Relaxed structures from a DFT study of interstitial Fe in GeO2 (P42/mnm)

They can include metastable forms and reference structures, such as a clean host or a free molecule. Learned potentials proposed many of the starting structures, and made any amorphous part.

A periodic cell (FeGe32O64, charge +1, net moment 1 μB), relaxed in HSE06 with forces of up to 0.12 eV/Å left:
97
Lattice="0 8.8233 -5.7402 8.8233 0 -5.7402 -8.8233 0 -5.7402" pbc="T T T"
O 0.927 8.031 -15.84
O -1.31 7.468 -14.375
O 1.318 5.769 -14.339
O -3.488 7.993 -12.986
O 0.847 3.611 -12.92
O -0.858 5.279 -12.911
Ge -2.165 6.608 -12.931
Ge 2.217 6.641 -12.914
O 0.862 7.992 -12.92
O 5.254 7.989 -12.919
O 1.365 1.476 -11.48
O -1.339 3.065 -11.481
O 3.077 3.121 -11.481
Ge -4.393 4.408 -11.481
Ge -0.003 4.439 -11.481
Ge 4.415 4.442 -11.481
O -3.063 5.8 -11.481
O 1.35 5.79 -11.48
O 5.748 5.785 -11.481
O -5.721 7.139 -11.48
O -1.364 7.503 -11.481
O 3.063 7.487 -11.481
O 7.449 7.463 -11.481
Ge -4.021 8.793 -11.482
Ge 8.702 8.798 -11.48
Ge -2.218 2.219 -10.053
O -3.538 3.567 -10.052
O -0.857 5.279 -10.051
O -0.859 0.861 -10.05
Ge 2.205 2.345 -9.996
O 0.847 3.612 -10.041
O 5.276 3.572 -10.042
O -5.262 5.217 -10.032
O 3.562 5.285 -10.038
Ge -6.635 6.477 -10.031
Ge -2.165 6.608 -10.031
Ge 2.217 6.641 -10.048
Ge 6.593 6.624 -10.034
O -3.488 7.994 -9.977
O 0.862 7.992 -10.041
O 5.254 7.989 -10.042
O -5.783 3.134 -8.652
Ge 0.026 0.029 -8.615
Ge 4.362 0.035 -8.585
O -3.062 1.377 -8.616
O 1.309 1.417 -8.598
O 5.76 1.377 -8.607
O -1.343 3.075 -8.632
O 3.041 3.133 -8.57
O 7.48 3.075 -8.59
Ge -4.393 4.418 -8.607
Ge -0.026 4.426 -8.6
Ge 4.431 4.418 -8.614
Ge 8.798 4.425 -8.621
O -3.062 5.778 -8.62
O 1.318 5.77 -8.622
O 5.761 5.778 -8.601
O -5.771 7.455 -8.633
O -1.309 7.468 -8.587
O 3.053 7.455 -8.589
O -5.341 0.96 -7.32
O -0.867 0.864 -7.181
O 3.535 0.873 -7.153
Ge -2.176 2.247 -7.209
Ge 2.183 2.231 -7.164
Ge 6.605 2.218 -7.168
Ge -6.617 2.345 -7.226
O -3.547 3.573 -7.18
O 0.825 3.569 -7.178
O 5.285 3.567 -7.169
O 3.562 5.218 -7.19
O -5.261 5.286 -7.183
O -0.895 5.268 -7.183
Ge 2.189 6.477 -7.191
Ge -2.231 6.624 -7.187
O 0.93 8.033 -7.119
Ge 0.002 0.025 -5.741
Ge 4.405 0.015 -5.741
Fe -6.162 0.078 -5.74
O -3.01 1.417 -5.741
O 1.328 1.375 -5.741
O 5.768 1.355 -5.741
O -1.355 3.076 -5.741
O 3.048 3.076 -5.741
Ge -0.046 4.404 -5.741
O 1.267 5.704 -5.741
O -0.867 0.863 -4.3
O 3.534 0.874 -4.33
Ge -2.177 2.246 -4.273
Ge 2.183 2.231 -4.318
O 0.825 3.569 -4.303
O -0.894 5.267 -4.299
O -5.345 0.958 -4.164
Ge 0.027 0.029 -2.866
Ge 4.363 0.036 -2.898
O 1.309 1.417 -2.883
O -0.858 0.861 -1.432

A periodic cell (FeGe32O64, charge +1, net moment 3 μB), relaxed in HSE06 with forces of up to 0.13 eV/Å left:
97
Lattice="0 8.8233 -5.7402 8.8233 0 -5.7402 -8.8233 0 -5.7402" pbc="T T T"
O 0.911 8.023 -15.826
O -1.297 7.449 -14.376
O 1.315 5.775 -14.335
O -3.453 7.967 -13.029
O 0.842 3.61 -12.926
O -0.857 5.267 -12.907
Ge -2.15 6.576 -12.945
Ge 2.214 6.643 -12.912
O 0.859 7.991 -12.916
O 5.253 7.995 -12.92
O 1.305 1.44 -11.481
O -1.333 3.058 -11.481
O 3.035 3.104 -11.481
Ge -4.408 4.417 -11.481
Ge 0.003 4.427 -11.481
Ge 4.403 4.435 -11.481
O -3.071 5.807 -11.481
O 1.344 5.786 -11.481
O 5.743 5.788 -11.481
O -5.765 7.161 -11.481
O -1.388 7.511 -11.481
O 3.065 7.486 -11.481
O 7.457 7.473 -11.481
Ge -3.844 8.701 -11.481
Ge -2.22 2.216 -10.053
O -3.542 3.572 -10.053
O -0.856 5.267 -10.055
O -0.877 0.853 -10.042
Ge 2.178 2.334 -9.985
O 0.842 3.61 -10.036
O 5.26 3.561 -10.049
O -5.27 5.231 -10.031
O 3.553 5.281 -10.04
Ge -6.657 6.5 -10.032
Ge -2.15 6.576 -10.016
Ge 2.214 6.643 -10.05
Ge 6.596 6.632 -10.043
O 0.859 7.991 -10.046
O 5.253 7.994 -10.041
O -3.453 7.966 -9.933
O -5.799 3.141 -8.657
Ge 0.015 0.017 -8.616
Ge 4.36 0.051 -8.579
O -3.066 1.379 -8.615
O 1.304 1.412 -8.596
O 5.758 1.379 -8.606
O -1.347 3.08 -8.633
O 3.024 3.141 -8.565
O 7.477 3.08 -8.589
Ge -4.402 4.417 -8.61
Ge -0.024 4.426 -8.592
Ge 4.421 4.417 -8.612
Ge 8.799 4.427 -8.63
O -3.057 5.763 -8.608
O 1.315 5.774 -8.627
O 5.766 5.763 -8.614
O -1.298 7.449 -8.587
O -5.773 7.466 -8.636
O 3.051 7.466 -8.586
O -5.323 1.002 -7.334
O -0.867 0.862 -7.184
Ge 2.183 2.235 -7.162
Ge 6.604 2.216 -7.168
Ge -6.646 2.334 -7.237
Ge -2.173 2.254 -7.211
O -3.563 3.562 -7.172
O 0.824 3.57 -7.176
O 5.282 3.572 -7.169
O 3.554 5.231 -7.191
O -5.27 5.281 -7.181
O -0.898 5.264 -7.181
Ge 2.166 6.5 -7.19
Ge -2.227 6.632 -7.179
O 3.53 0.878 -7.149
O 0.91 8.022 -7.136
Ge 0.003 0.029 -5.741
Ge 4.405 0.016 -5.74
Ge 8.738 0.006 -5.741
Fe -5.982 0.161 -5.742
O -2.972 1.407 -5.741
O 1.323 1.381 -5.741
O 5.759 1.362 -5.741
O -1.355 3.082 -5.741
O 3.047 3.08 -5.741
Ge -0.048 4.408 -5.741
O 1.255 5.71 -5.741
O -0.867 0.861 -4.298
O 3.53 0.878 -4.333
Ge 2.182 2.236 -4.32
Ge -2.173 2.254 -4.27
O 0.824 3.57 -4.305
O -0.898 5.263 -4.301
O -5.321 1.003 -4.148
Ge 0.015 0.017 -2.865
Ge 4.36 0.05 -2.903
O 1.303 1.413 -2.886
O -0.877 0.854 -1.439

A periodic cell (FeGe32O64, net moment 2 μB), relaxed in HSE06 with forces of up to 0.15 eV/Å left:
97
Lattice="0 8.8233 -5.7402 8.8233 0 -5.7402 -8.8233 0 -5.7402" pbc="T T T"
O 0.915 7.857 -15.592
O -1.361 7.456 -14.341
Ge 0.022 8.8 -14.305
O 0.889 3.713 -12.975
O -0.885 5.277 -12.92
Ge -2.197 6.604 -12.909
Ge 2.224 6.608 -12.895
O 0.865 7.946 -12.869
O -3.536 7.96 -12.916
O 5.3 7.96 -12.897
O 1.046 1.706 -11.86
O -1.35 3.051 -11.495
Ge -0.009 4.424 -11.508
O -3.061 5.751 -11.483
O 1.36 5.765 -11.464
O 5.758 5.755 -11.471
O 7.441 7.43 -11.464
O -1.337 7.454 -11.481
O 3.086 7.457 -11.465
Ge -4.239 8.808 -11.462
Ge 0.002 8.81 -11.47
Ge 4.412 8.819 -11.466
O -5.764 7.451 -11.448
O -3.54 3.559 -10.051
O -0.862 5.251 -10.053
O 0.872 7.962 -10.054
O -0.915 0.838 -9.99
Ge -2.221 2.213 -10.034
Ge 2.129 2.32 -10.027
O 0.826 3.604 -10.043
O 5.281 3.557 -10.036
O -5.247 5.242 -10.043
O 3.56 5.262 -10.035
Ge -6.602 6.524 -9.987
Ge -2.165 6.591 -10.044
Ge 2.217 6.614 -10.037
Ge 6.582 6.602 -10.016
O -3.466 7.911 -10.033
O 5.268 7.975 -10.026
O -5.722 3.076 -8.655
Ge -4.436 0.015 -8.592
O -3.084 1.369 -8.589
O 5.747 1.369 -8.619
O -1.342 3.061 -8.609
O 3.057 3.052 -8.605
Ge -4.374 4.414 -8.602
Ge -0.009 4.425 -8.595
Ge 4.403 4.406 -8.612
Ge 8.807 4.444 -8.627
O -7.443 5.726 -8.577
O -3.047 5.739 -8.608
O 1.358 5.742 -8.617
O 5.745 5.754 -8.596
O -5.699 7.418 -8.578
O -1.319 7.425 -8.605
O 3.078 7.457 -8.599
Ge -4.368 8.775 -8.594
Ge 0.037 8.817 -8.627
O 1.29 1.369 -8.498
O -0.877 0.823 -7.154
O 3.574 0.832 -7.169
Ge -2.179 2.21 -7.177
Ge 2.205 2.183 -7.16
Ge 6.591 2.217 -7.187
Ge -6.599 2.352 -7.246
O -3.529 3.555 -7.171
O 0.861 3.577 -7.169
O 5.257 3.554 -7.179
O -5.241 5.26 -7.174
O -0.861 5.264 -7.164
O 3.55 5.258 -7.167
Ge -2.212 6.589 -7.186
Ge 2.188 6.593 -7.181
O 0.871 7.944 -7.241
O -5.268 0.844 -7.125
Ge 8.554 0.025 -5.779
O -5.737 3.112 -5.756
O 1.345 1.349 -5.733
O 5.766 1.349 -5.734
O -3.013 1.361 -5.735
O 3.068 3.05 -5.745
O -1.335 3.061 -5.732
Ge -4.398 4.407 -5.734
Ge 0.008 4.408 -5.739
Ge 4.421 4.408 -5.744
O 1.346 5.763 -5.728
Fe -6.931 0.291 -5.341
O -5.141 0.745 -4.307
O -0.853 0.837 -4.301
O 3.557 0.854 -4.301
Ge -2.184 2.215 -4.29
Ge 2.194 2.2 -4.329
O 0.861 3.579 -4.312
O -0.865 5.274 -4.306
O 1.358 1.387 -2.92
O -1.338 3.063 -2.864
O -0.994 0.782 -1.513

A periodic cell (FeGe32O64, charge +2, net moment 2 μB), relaxed in HSE06 with forces of up to 0.18 eV/Å left:
97
Lattice="0 8.8233 -5.7402 8.8233 0 -5.7402 -8.8233 0 -5.7402" pbc="T T T"
O 0.892 8.002 -15.849
O -1.324 7.458 -14.36
O 1.323 5.769 -14.337
Ge 4.391 8.818 -14.339
O 0.85 3.63 -12.92
O -0.874 5.268 -12.91
Ge -2.176 6.607 -12.909
Ge 2.209 6.626 -12.905
O -3.518 7.987 -12.923
O 0.87 7.987 -12.918
O 5.26 7.97 -12.918
O 1.247 1.565 -11.474
O -1.345 3.048 -11.474
O 3.078 3.103 -11.474
Ge -4.39 4.384 -11.474
Ge -0.026 4.442 -11.474
Ge 4.423 4.439 -11.474
O -3.07 5.779 -11.474
O 1.336 5.788 -11.474
O 5.741 5.77 -11.474
O -5.661 7.26 -11.474
O 7.418 7.429 -11.474
O -1.348 7.482 -11.474
O 3.067 7.468 -11.474
Ge 4.401 8.816 -11.474
Ge 8.56 8.792 -11.474
O -0.898 0.839 -10.025
Ge -2.24 2.219 -10.04
Ge 2.181 2.362 -10.012
O -3.542 3.558 -10.037
O 0.85 3.63 -10.028
O 5.287 3.57 -10.044
O -5.266 5.196 -10.028
O -0.874 5.268 -10.038
O 3.552 5.264 -10.03
Ge -6.597 6.464 -10.014
Ge -2.176 6.607 -10.039
Ge 2.209 6.626 -10.044
Ge 6.581 6.594 -10.017
O -3.517 7.987 -10.025
O 0.87 7.987 -10.031
O 5.261 7.97 -10.03
Ge 0.016 0.009 -8.6
O -3.091 1.368 -8.588
O 1.349 1.379 -8.634
O 5.733 1.369 -8.62
O -5.738 3.058 -8.611
O -1.343 3.055 -8.622
O 3.085 3.059 -8.597
O 7.48 3.056 -8.586
Ge -4.387 4.403 -8.591
Ge -0.029 4.423 -8.591
Ge 4.436 4.403 -8.617
Ge 8.794 4.424 -8.617
O -3.073 5.771 -8.622
O 1.323 5.768 -8.611
O 5.75 5.771 -8.586
O -5.766 7.447 -8.634
O 3.057 7.446 -8.574
O -1.325 7.458 -8.588
Ge 4.391 8.818 -8.609
O 3.538 0.839 -7.178
O -0.854 0.857 -7.179
Ge -2.174 2.233 -7.19
Ge 2.198 2.201 -7.165
Ge 6.584 2.219 -7.167
Ge -6.642 2.362 -7.196
O -3.536 3.57 -7.164
O 0.855 3.562 -7.178
O 5.282 3.558 -7.17
O 3.558 5.196 -7.179
O -5.272 5.264 -7.179
O -0.88 5.257 -7.164
Ge 2.226 6.464 -7.194
Ge -2.242 6.594 -7.191
O -5.308 0.825 -7.1
O 0.89 8.002 -7.1
Fe -6.618 0.001 -5.734
Ge -4.151 0.035 -5.734
Ge 0.006 0.011 -5.734
O 5.754 1.343 -5.734
O -3.011 1.398 -5.734
O 1.341 1.359 -5.734
O 3.07 3.038 -5.734
O -1.334 3.057 -5.734
Ge -0.016 4.388 -5.734
O 1.328 5.722 -5.734
O -5.306 0.826 -4.367
O 3.537 0.839 -4.29
O -0.854 0.857 -4.29
Ge -2.174 2.233 -4.277
Ge 2.198 2.201 -4.302
O 0.855 3.563 -4.29
O -0.88 5.257 -4.304
Ge 0.016 0.009 -2.869
O 1.349 1.379 -2.834
O -0.898 0.839 -1.443

A periodic cell (FeGe32O64, charge +2, net moment 4 μB), relaxed in HSE06:
97
Lattice="0 8.8233 -5.7402 8.8233 0 -5.7402 -8.8233 0 -5.7402" pbc="T T T"
O 0.862 7.999 -15.842
O -1.322 7.473 -14.363
O 1.342 5.775 -14.341
O 0.865 3.649 -12.927
O -0.853 5.29 -12.918
Ge -2.161 6.621 -12.912
Ge 2.228 6.643 -12.912
O -3.498 7.995 -12.923
O 0.886 7.996 -12.926
O 5.269 7.978 -12.928
O 1.256 1.602 -11.481
O -1.332 3.068 -11.481
O 3.093 3.121 -11.481
Ge -4.367 4.39 -11.481
Ge -0.011 4.46 -11.481
Ge 4.442 4.453 -11.481
O -3.049 5.782 -11.481
O 1.358 5.8 -11.481
O 5.756 5.775 -11.481
O -5.645 7.233 -11.481
O 7.407 7.438 -11.481
O -1.33 7.501 -11.481
O 3.082 7.487 -11.481
Ge 8.561 8.781 -11.481
O 5.304 3.577 -10.051
O -0.883 0.858 -10.035
Ge -2.218 2.228 -10.049
Ge 2.196 2.391 -10.017
O -3.525 3.562 -10.044
O 0.865 3.649 -10.034
O -5.245 5.199 -10.033
O -0.853 5.29 -10.044
O 3.573 5.28 -10.036
Ge -6.577 6.457 -10.017
Ge -2.161 6.621 -10.049
Ge 2.228 6.643 -10.049
Ge 6.589 6.603 -10.02
O -3.498 7.995 -10.038
O 0.886 7.996 -10.036
O 5.269 7.978 -10.034
Ge -4.41 0.014 -8.612
Ge 0.029 0.016 -8.61
Ge 4.413 0.014 -8.61
O -3.057 1.38 -8.596
O 1.378 1.387 -8.648
O 5.766 1.38 -8.626
O -5.722 3.076 -8.62
O -1.322 3.078 -8.632
O 3.101 3.076 -8.602
O 7.501 3.078 -8.589
Ge -4.366 4.411 -8.596
Ge -0.013 4.441 -8.596
Ge 4.457 4.411 -8.625
Ge 8.811 4.441 -8.625
O -3.056 5.777 -8.632
O 1.342 5.774 -8.621
O 5.767 5.777 -8.589
O -5.756 7.463 -8.649
O -1.322 7.473 -8.598
O 3.067 7.464 -8.573
O -0.825 0.877 -7.187
O 3.558 0.856 -7.186
Ge 2.216 2.211 -7.171
Ge 6.606 2.228 -7.173
Ge -2.141 2.255 -7.204
Ge -6.628 2.391 -7.204
O -3.519 3.577 -7.17
O 0.87 3.571 -7.187
O 5.299 3.562 -7.178
O 3.578 5.199 -7.189
O -5.25 5.28 -7.186
O -0.861 5.276 -7.171
Ge 2.247 6.457 -7.205
Ge -2.234 6.603 -7.201
O -5.238 0.855 -7.119
O 0.861 7.999 -7.119
Fe -6.591 0.012 -5.741
Ge 0.027 0.022 -5.74
Ge 4.418 0.008 -5.74
Ge -4.099 0.08 -5.74
O -2.958 1.424 -5.74
O 1.362 1.365 -5.741
O 5.771 1.354 -5.741
O -1.311 3.082 -5.741
O 3.087 3.053 -5.741
Ge 0.002 4.402 -5.741
O 1.344 5.727 -5.741
O -5.238 0.855 -4.363
O -0.825 0.877 -4.294
O 3.557 0.857 -4.295
Ge 2.216 2.211 -4.31
Ge -2.141 2.255 -4.277
O 0.87 3.572 -4.294
O -0.861 5.276 -4.31
Ge 0.029 0.016 -2.871
O 1.377 1.387 -2.833
O -0.883 0.858 -1.446

A periodic cell (FeGe32O64, charge +1, net moment 1 μB), relaxed in HSE06 with forces of up to 0.16 eV/Å left:
97
Lattice="0 8.8233 -5.7402 8.8233 0 -5.7402 -8.8233 0 -5.7402" pbc="T T T"
O 0.927 7.88 -15.641
O 1.37 5.712 -14.304
O -1.347 7.463 -14.338
Ge 0.05 8.806 -14.319
Ge 4.386 8.813 -14.348
O 0.856 3.629 -12.923
O -0.874 5.273 -12.905
Ge -2.191 6.622 -12.899
Ge 2.23 6.612 -12.897
O -3.549 7.982 -12.906
O 0.88 7.97 -12.887
O 5.279 7.976 -12.915
O 1.309 1.708 -11.474
O -1.347 3.045 -11.474
O 3.147 3.139 -11.473
Ge -4.405 4.399 -11.474
Ge -0.017 4.436 -11.474
O -3.073 5.776 -11.474
O 1.362 5.769 -11.474
O 5.769 5.766 -11.474
O -5.768 7.362 -11.475
O 7.427 7.423 -11.474
O -1.351 7.485 -11.474
O 3.087 7.466 -11.474
Fe -7.048 8.772 -11.479
Ge 4.412 8.815 -11.474
Ge 2.23 6.612 -10.051
O 0.88 7.969 -10.061
O -0.914 0.845 -9.977
Ge -2.242 2.23 -10.028
Ge 2.223 2.365 -10.024
O -3.549 3.562 -10.043
O 0.855 3.628 -10.025
O 5.311 3.575 -10.033
O -5.259 5.228 -10.035
O -0.874 5.273 -10.044
O 3.588 5.273 -10.036
Ge -6.616 6.496 -9.989
Ge -2.192 6.622 -10.05
Ge 6.59 6.595 -10.006
O -3.549 7.982 -10.042
O 5.279 7.976 -10.033
O -3.097 1.37 -8.584
O 1.358 1.388 -8.627
O 5.726 1.371 -8.625
O -5.728 3.073 -8.616
O -1.345 3.059 -8.615
O 3.096 3.072 -8.593
O 7.479 3.059 -8.593
Ge -4.384 4.416 -8.593
Ge -0.018 4.423 -8.6
Ge 4.44 4.415 -8.615
Ge 8.806 4.423 -8.608
O 1.37 5.711 -8.645
O -3.068 5.768 -8.626
O 5.756 5.768 -8.582
O -5.721 7.425 -8.593
O 3.102 7.425 -8.614
O -1.347 7.463 -8.61
Ge 0.05 8.806 -8.629
Ge 4.387 8.813 -8.601
O 0.929 7.88 -7.306
O 3.551 0.848 -7.173
O -0.842 0.852 -7.173
Ge -2.18 2.216 -7.182
Ge 2.197 2.2 -7.168
Ge 6.581 2.23 -7.18
Ge -6.599 2.366 -7.183
O -3.513 3.575 -7.175
O 0.853 3.557 -7.177
O 5.274 3.562 -7.165
O 3.565 5.227 -7.174
O -5.236 5.273 -7.171
O -0.866 5.266 -7.173
Ge 2.208 6.494 -7.219
Ge -2.233 6.596 -7.202
O -5.337 0.812 -7.113
Ge -4.286 0.042 -5.734
Ge 0.01 0.004 -5.734
Ge 8.457 0.031 -5.733
O 5.772 1.341 -5.734
O -3.035 1.377 -5.734
O 1.35 1.356 -5.734
O 3.066 3.048 -5.734
O -1.334 3.054 -5.734
Ge -4.364 4.438 -5.734
Ge -0.002 4.397 -5.734
O 1.338 5.718 -5.734
O -5.339 0.81 -4.355
O 3.551 0.848 -4.295
O -0.841 0.851 -4.294
Ge -2.179 2.216 -4.286
Ge 2.198 2.2 -4.299
O 0.852 3.557 -4.291
O -0.865 5.266 -4.295
O 1.359 1.388 -2.84
O -0.915 0.845 -1.49

A periodic cell (FeGe32O64, charge +1, net moment 3 μB), relaxed in HSE06 with forces of up to 0.10 eV/Å left:
97
Lattice="0 8.8233 -5.7402 8.8233 0 -5.7402 -8.8233 0 -5.7402" pbc="T T T"
O 0.914 7.838 -15.62
Ge -0.007 4.425 -14.345
O -1.344 7.461 -14.34
Ge 0.055 8.79 -14.311
O 0.86 3.611 -12.925
O -0.868 5.269 -12.903
Ge -2.19 6.626 -12.899
Ge 2.232 6.605 -12.894
O -3.531 7.987 -12.914
O 0.885 7.963 -12.882
O 5.282 7.98 -12.919
O 1.353 1.682 -11.474
O -1.338 3.032 -11.474
Ge -4.414 4.414 -11.474
Ge -0.002 4.424 -11.474
O -3.077 5.781 -11.474
O 1.368 5.759 -11.474
O -5.713 7.397 -11.474
O 7.387 7.437 -11.474
O -1.344 7.482 -11.474
O 3.092 7.46 -11.474
Fe -7.253 8.68 -11.472
Ge 4.412 8.812 -11.474
Ge 2.232 6.605 -10.054
O 0.884 7.963 -10.067
Ge -2.26 2.266 -10.008
Ge 2.247 2.342 -10.027
O -3.553 3.574 -10.049
O 0.86 3.611 -10.024
O 5.312 3.578 -10.034
O -5.251 5.23 -10.028
O -0.867 5.27 -10.046
O 3.59 5.271 -10.039
Ge -6.586 6.506 -9.978
Ge -2.19 6.625 -10.05
Ge 6.588 6.588 -10.006
O -3.532 7.987 -10.035
O 5.282 7.98 -10.03
O -0.959 0.874 -9.925
O 1.391 5.699 -8.651
Ge -4.426 0.001 -8.598
Ge 4.398 0.001 -8.61
O -3.113 1.393 -8.578
O 1.363 1.374 -8.631
O 5.71 1.392 -8.63
O -5.723 3.066 -8.618
O -1.353 3.079 -8.6
O 3.1 3.066 -8.59
O 7.47 3.079 -8.608
Ge -4.384 4.414 -8.585
Ge -0.006 4.425 -8.603
Ge 4.439 4.415 -8.623
O -7.433 5.7 -8.558
O -3.061 5.762 -8.626
O 5.762 5.763 -8.582
O -5.712 7.428 -8.589
O 3.111 7.429 -8.62
O -1.345 7.461 -8.609
Ge 0.055 8.789 -8.637
O 0.912 7.837 -7.327
O -0.838 0.847 -7.174
O 3.556 0.851 -7.168
Ge -2.182 2.21 -7.171
Ge 2.2 2.198 -7.167
Ge -6.577 2.342 -7.182
Ge 6.563 2.266 -7.2
O -3.511 3.578 -7.174
O 0.861 3.559 -7.174
O 5.27 3.574 -7.159
O 3.572 5.231 -7.18
O -5.233 5.271 -7.17
O -0.845 5.28 -7.167
Ge 2.236 6.507 -7.231
Ge -2.235 6.588 -7.203
O -5.322 0.816 -7.127
Ge -4.323 0.011 -5.734
Ge 0.009 0.003 -5.734
Ge 8.259 0.143 -5.734
O 5.804 1.33 -5.734
O -3.043 1.367 -5.734
O 1.35 1.356 -5.734
O -5.663 3.131 -5.734
O -1.329 3.054 -5.734
O 3.068 3.054 -5.734
Ge -4.36 4.433 -5.734
Ge 0.012 4.407 -5.734
O 1.38 5.737 -5.734
O -3.055 5.759 -5.734
O -5.321 0.816 -4.341
O -0.838 0.847 -4.294
O 3.556 0.851 -4.3
Ge -2.182 2.21 -4.297
Ge 2.2 2.198 -4.301
O 0.861 3.559 -4.294
O -0.845 5.28 -4.302
O 1.363 1.374 -2.837
O -0.958 0.874 -1.543

A periodic cell (FeGe32O64, charge +3, net moment 3 μB), relaxed in HSE06:
97
Lattice="0 8.8233 -5.7402 8.8233 0 -5.7402 -8.8233 0 -5.7402" pbc="T T T"
O 0.926 8.057 -15.894
O -1.301 7.471 -14.376
O 1.32 5.782 -14.339
Ge 4.404 8.818 -14.339
O 0.848 3.633 -12.919
O -0.863 5.281 -12.92
Ge -2.153 6.619 -12.916
Ge 2.212 6.642 -12.908
O -3.497 7.997 -12.939
O 0.881 8.008 -12.93
O 5.269 7.977 -12.923
O 1.257 1.532 -11.482
O -1.346 3.061 -11.481
O 3.073 3.109 -11.481
Ge -4.371 4.397 -11.481
Ge -0.029 4.46 -11.481
Ge 4.433 4.46 -11.481
O -3.054 5.796 -11.481
O 1.339 5.801 -11.481
O 5.749 5.781 -11.481
O -5.657 7.325 -11.48
O 7.421 7.429 -11.481
O -1.334 7.503 -11.481
O 3.071 7.484 -11.481
Ge 8.506 8.815 -11.481
O 5.29 3.584 -10.054
Ge 2.212 6.642 -10.054
O -0.902 0.86 -10.022
Ge -2.247 2.237 -10.045
Ge 2.191 2.406 -10.005
O -3.537 3.576 -10.042
O 0.848 3.633 -10.043
O -5.247 5.223 -10.042
O -0.863 5.28 -10.042
O 3.556 5.277 -10.036
Ge -6.591 6.45 -10.006
Ge -2.153 6.619 -10.046
Ge 6.587 6.6 -10.022
O -3.497 7.996 -10.022
O 0.881 8.008 -10.031
O 5.269 7.977 -10.038
Ge 0.02 0.038 -8.6
O -3.098 1.386 -8.585
O 1.365 1.399 -8.647
O 5.726 1.386 -8.636
O -5.719 3.074 -8.623
O -1.341 3.071 -8.631
O 3.104 3.075 -8.598
O 7.483 3.072 -8.591
Ge -4.372 4.424 -8.594
Ge -0.028 4.432 -8.594
Ge 4.452 4.424 -8.627
Ge 8.795 4.432 -8.627
O -3.059 5.785 -8.631
O 1.32 5.781 -8.623
O 5.765 5.785 -8.591
O -5.764 7.457 -8.647
O -1.302 7.47 -8.586
O 3.059 7.457 -8.574
Ge 4.404 8.818 -8.622
O 3.543 0.848 -7.19
O -0.845 0.879 -7.184
Ge 2.212 2.214 -7.167
Ge 6.577 2.237 -7.176
Ge -2.163 2.257 -7.199
Ge -6.633 2.405 -7.216
O -3.534 3.584 -7.167
O 0.868 3.579 -7.186
O 5.286 3.576 -7.179
O 3.576 5.223 -7.179
O -5.268 5.277 -7.186
O -0.866 5.272 -7.167
Ge 2.232 6.45 -7.216
Ge -2.237 6.599 -7.199
O -5.325 0.799 -7.068
O 0.923 8.057 -7.069
Fe -6.612 0.017 -5.741
Ge -4.082 0.042 -5.74
Ge 0.018 0.03 -5.741
Ge 4.406 0.003 -5.74
O -2.997 1.427 -5.741
O 1.352 1.372 -5.741
O 5.758 1.354 -5.741
O -1.325 3.076 -5.741
O 3.085 3.055 -5.741
Ge -0.009 4.396 -5.741
O 1.351 5.748 -5.741
O -5.323 0.799 -4.412
O 3.543 0.848 -4.291
O -0.845 0.879 -4.298
Ge 2.212 2.214 -4.314
Ge -2.163 2.257 -4.282
O 0.868 3.579 -4.295
O -0.866 5.272 -4.314
Ge 0.02 0.038 -2.882
O 1.365 1.399 -2.835
O -0.903 0.86 -1.46

A periodic cell (FeGe32O64, charge +3, net moment 5 μB), relaxed in HSE06:
97
Lattice="0 8.8233 -5.7402 8.8233 0 -5.7402 -8.8233 0 -5.7402" pbc="T T T"
O 0.895 8.066 -15.893
O -1.309 7.471 -14.378
O 1.321 5.786 -14.345
O 0.845 3.655 -12.925
O -0.863 5.289 -12.922
Ge -2.153 6.617 -12.916
Ge 2.212 6.645 -12.91
O -3.487 7.989 -12.939
O 0.882 8.008 -12.933
O 5.263 7.976 -12.926
O 1.241 1.586 -11.481
O -1.348 3.069 -11.481
O 3.072 3.112 -11.481
Ge -4.365 4.389 -11.481
Ge -0.035 4.468 -11.481
Ge 4.43 4.459 -11.481
O -3.052 5.787 -11.481
O 1.339 5.806 -11.481
O 5.743 5.776 -11.481
O -5.641 7.272 -11.481
O 7.4 7.426 -11.481
O -1.333 7.503 -11.481
O 3.07 7.486 -11.481
Ge 8.468 8.812 -11.481
O 5.291 3.58 -10.057
Ge 2.212 6.645 -10.051
O -0.913 0.867 -10.022
Ge -2.246 2.239 -10.045
Ge 2.17 2.423 -10.01
O -3.536 3.568 -10.04
O 0.845 3.655 -10.036
O -5.244 5.201 -10.036
O -0.863 5.289 -10.04
O 3.555 5.277 -10.035
Ge -6.57 6.433 -10.009
Ge -2.153 6.617 -10.045
Ge 6.577 6.596 -10.019
O -3.487 7.989 -10.022
O 0.882 8.008 -10.029
O 5.263 7.976 -10.036
O 1.364 1.4 -8.653
O -5.763 7.456 -8.653
Ge 0.018 0.033 -8.604
Ge 4.406 0 -8.604
O -3.091 1.386 -8.584
O 5.733 1.385 -8.638
O -5.721 3.07 -8.616
O -1.339 3.078 -8.632
O 3.102 3.07 -8.606
O 7.485 3.079 -8.59
Ge -4.37 4.415 -8.589
Ge -0.03 4.442 -8.589
Ge 4.453 4.415 -8.632
Ge 8.794 4.442 -8.632
O -3.061 5.778 -8.632
O 1.321 5.786 -8.616
O 5.762 5.778 -8.59
O -1.309 7.471 -8.584
O 3.06 7.456 -8.568
O 3.542 0.849 -7.193
O -0.84 0.881 -7.186
Ge 2.211 2.212 -7.17
Ge 6.577 2.239 -7.176
Ge -2.153 2.261 -7.202
Ge -6.653 2.423 -7.212
O -3.532 3.58 -7.164
O 0.868 3.58 -7.186
O 5.287 3.568 -7.181
O 3.579 5.201 -7.185
O -5.268 5.277 -7.186
O -0.868 5.276 -7.164
Ge 2.253 6.433 -7.213
Ge -2.246 6.596 -7.202
O -5.294 0.79 -7.068
O 0.895 8.066 -7.068
Fe -6.612 0.017 -5.741
Ge -4.043 0.045 -5.74
Ge 0.02 0.028 -5.74
Ge 4.404 0.005 -5.74
O -2.976 1.431 -5.741
O 1.354 1.37 -5.741
O 5.757 1.354 -5.741
O -1.32 3.08 -5.741
O 3.086 3.051 -5.741
Ge -0.006 4.397 -5.741
O 1.352 5.745 -5.741
O -5.294 0.79 -4.414
O 3.542 0.849 -4.288
O -0.84 0.881 -4.295
Ge 2.211 2.212 -4.312
Ge -2.153 2.261 -4.279
O 0.868 3.58 -4.295
O -0.868 5.276 -4.317
Ge 0.017 0.033 -2.877
Ge 4.407 0 -2.877
O 1.364 1.4 -2.829
O -0.913 0.867 -1.459
